Simulation summary

Q: What does HISS give for orthorhombic Ca2Ge (with r2SCAN cell and atomic positions)?
A: The calculated VBM–CBM gap is 0.89 eV.

Measurements on CuBr (F-43m) find a static permittivity of 8 (zincblende, at 3 MHz).
Task: estimate the GGA-PBEsol result for zincblende CuBr.
Answer: static dielectric constant 8.7

Task: estimate the optB86b-vdW result for cubic In2Au [Fm-3m].
Answer: elastic constant C33 83.6 GPa, elastic constant C44 19.3 GPa and elastic constant C66 19.3 GPa

Experiment gives Cu12Sb4S13 (I-43m) a volume of 19.00 Å³/atom (295 K, diffraction).
Task: estimate the r²SCAN+D3 result for Cu12Sb4S13 tetrahedrite.
Answer: mean atomic volume 18.4 A^3/atom